Computed values

[BEEF-vdW, with its ensemble's spread] Pd2MnSn (Fm-3m): formation energy from the elements = -0.4 eV/atom
[B3LYP] B2 ScIr (Pm-3m): formation energy from the elements = -1.4 eV/atom; vs measured: formation enthalpy = -180 kJ/mol (give or take 0.031, by direct synthesis calorimetry)
[revPBE+D3] CsCl-type ScAl: formation energy from the elements = -0.5 eV/atom
[HSE06+D3] Tl6SI4 (P4/mnc): formation energy from the elements = -0.6 eV/atom; vs measured: formation enthalpy = -595.1 kJ/mol, or -0.5607 eV/atom (298 K, EMF)
[DFT (LDA)] monoclinic HgSb4S8 (C2/c, monoclinic): formation energy from the elements = -0.3 eV/atom
[r2SCANh] magnesite (MgCO3) (R-3c, rhombohedral): formation energy from the elements = -2.2 eV/atom; vs measured: formation enthalpy = -1095.8 kJ/mol (magnesite, 298.15 K)
[rVV10] Ba2YGaTe5 (Cmc21): formation energy from the elements = -1.3 eV/atom
[B3LYP] C14 ScMn2 (P63/mmc): formation energy from the elements = -0.1 eV/atom
[optB88-vdW] CuAl2-type Mn2B: formation energy from the elements = -0.4 eV/atom; vs measured: formation enthalpy = -91.6 kJ/mol (tetragonal, 298 K)
[DFT-HSE06] orthorhombic GdScO3 (Pnma, orthorhombic): formation energy from the elements = -3.6 eV/atom
[r2SCANh] orthorhombic Ga2Sn2S5 (Pna21, orthorhombic): formation energy from the elements = -0.7 eV/atom
[r2SCANh] CeRu4P12 (Im-3): formation energy from the elements = -0.8 eV/atom
[r2SCAN0] monoclinic SbTeI (C2/m, monoclinic): formation energy from the elements = -0.3 eV/atom; vs measured: formation enthalpy = -55.9 kJ/mol, or -0.193 eV per atom (at 298 K, by electromotive force measurements)
[r2SCAN+rVV10, corrected for spin-orbit coupling] Na2IrO3 (C2/m): formation energy from the elements = -1.4 eV/atom
[BEEF-vdW] monoclinic CsCdInTe3 (C2/c, monoclinic): formation energy from the elements = -0.7 eV/atom
[B3LYP] cementite (Fe3C) (Pnma, orthorhombic): formation energy from the elements = 0.3 eV/atom; vs measured: formation enthalpy = 5 kcal/mol (298 K)
[RPA] alpha-TiAu, using the r²SCAN-relaxed structure (remark: from hcp Ti): formation energy from the elements = -0.4 eV/atom
[DFT-r2SCAN] CsLu7Se11 (Cmce): formation energy from the elements = -2.1 eV/atom
[r2SCAN, corrected for spin-orbit coupling] orthorhombic Bi2I4O13 (P212121, orthorhombic): formation energy from the elements = -0.5 eV/atom
[HSEsol] YAB (YAl3(BO3)4) (R32, rhombohedral): formation energy from the elements = -3.0 eV/atom
[B3LYP] delta′-LiAl3 (Pm-3m): formation energy from the elements = -0.2 eV/atom
[rev-vdW-DF2] rhombohedral Bi2MnTe4 (R-3m, rhombohedral): formation energy from the elements = -0.2 eV/atom
[DFT-r2SCAN] vacancy-ordered double perovskite Cs2TeBr6 (Fm-3m, cubic): formation energy from the elements = -1.2 eV/atom
[LAK] cubic CuAl2O4 (Fd-3m, cubic): formation energy from the elements = -2.5 eV/atom; vs measured: formation enthalpy = -1824 kJ/mol, or -2.701 eV/atom (powder, DSC of the reaction with CO)
[DFT-PBE] monoclinic Hg3Se2Br2 (C2/m, monoclinic): formation energy from the elements = -0.4 eV/atom
[r2SCANh] B1 ZrN: formation energy from the elements = -1.9 eV/atom; vs measured: formation enthalpy = -365.3 kJ/mol (fcc metal lattice, 298 K)
[r2SCANh] tetragonal CsO2: formation energy from the elements = -0.9 eV/atom; vs measured: formation enthalpy = -286.2 kJ/mol (single crystal, 298 K)
[B3LYP] half-Heusler LiCdP: formation energy from the elements = -0.6 eV/atom
[rev-vdW-DF2] monoclinic SrSeO4 (P21/c, monoclinic): formation energy from the elements = -1.8 eV/atom; vs measured: formation enthalpy = -1143 kJ/mol (298 K)
[DFT-PBEsol] cubic Dy3Ga5O12 (Ia-3d, cubic): formation energy from the elements = -2.6 eV/atom
[r2SCAN0] columbite NiNb2O6: formation energy from the elements = -2.8 eV/atom
[MS2] monoclinic InCl3 (C2/m, monoclinic): formation energy from the elements = -1.2 eV/atom; vs measured: formation enthalpy = -128.4 kcal/mol, or -1.392 eV/atom (298 K)